[PBE+D3] Zn2STe (P-4m2, No. 115): computed band gap = 1.0 eV [lab value: ZnS0.5Te0.5 (alloy): band gap = 2.36 eV]
[GGA-PBEsol] AlGaY2N4 (P2/m, No. 10): computed band gap = 1.0 eV
[GGA-PBEsol] B2 IrAl (Pm-3m, No. 221), constrained to the AlCu lattice: computed band gap = 0.0 eV
[GGA-PBEsol] MoW3S4Se4 (P3m1, No. 156), -3% biaxial strain parallel to (0001), zero out-of-plane strain: computed band gap = 0.7 eV
[GW (G0W0@PBE)] NaCsHI (P4mm, No. 99): computed band gap = 5.1 eV
[GGA-PBEsol] rutile NiF2 (P42/mnm, No. 136) (remark: doubtful): computed band gap = 1.1 eV [lab value: band gap = 9.0 eV]
[DFT-LDA] NbNaO3 (Amm2, No. 38): computed band gap = 1.8 eV [lab value: NbNaO3 (Pbcm): band gap = 3.78 eV (295 K, spectroscopic ellipsometry)]
[rev-vdW-DF2] TiPbO3 (R3m, No. 160): computed band gap = 2.1 eV
[GW (G0W0@PBE)] ZnSO4 (F-43m), at 6 GPa: computed band gap = 8.4 eV
[GW (G0W0@PBE)] ScAuCl4 (C2/m, No. 12), under 6 GPa: computed band gap = 2.5 eV
[PBEsol+SOC] AgMg (R-3m, No. 166), -4.5% biaxial strain parallel to (0001), zero out-of-plane strain: computed band gap = 0.0 eV [lab value: unstrained AgMg (Pm-3m): band gap = 0 eV (metallic, no gap)]
[HSE06@PBE] MgZnSn2O6 (R3): computed band gap = 3.2 eV